Simulation summary

HSEsol run on In2GaSb2As in Cm, monoclinic (remark: doubtful: the step to a band edge, which was taken from another method's bands, may not hold here) finished: calculated band gap = 0.00 eV
r2SCAN meta-GGA run on (100) HfSiO4 surface in Pmn21, orthorhombic, film 4.5 angstroms in thickness finished: ionization energy = 6.72 eV
r2SCAN meta-GGA run on TiMoS4 in P-6m2, Cl substituting for S (next to 3 Mo), 25% Cl (remark: doubtful) finished: density of states within about 0.4 eV of the Fermi level = 0.597 states/eV per atom
PBE+D3(BJ) run on TiSnS4 in P2/m, sheet, 1 layer finished: cleavage energy = 0.40 J/m²
HSEsol run on BaAgO2, (001) film, about 9 Å thick (on the ordered crystal's own axes), with K for the outermost Ba finished: work function = 5.63 eV
optB86b-vdW run on Mo finished: volume = 15.6 Å³ per atom; vs measured: volume = 15.57 Å³/atom (diffraction)
DFT (PBEsol) run on (100) delta-NbNi3 surface, film 6.3 angstroms in thickness finished: density of states within about 0.2 eV of the Fermi level = 0.502 states/eV per atom
HSE06+D3(BJ) run on CdHgSSe in P3m1, trigonal finished: calculated band gap = 0.72 eV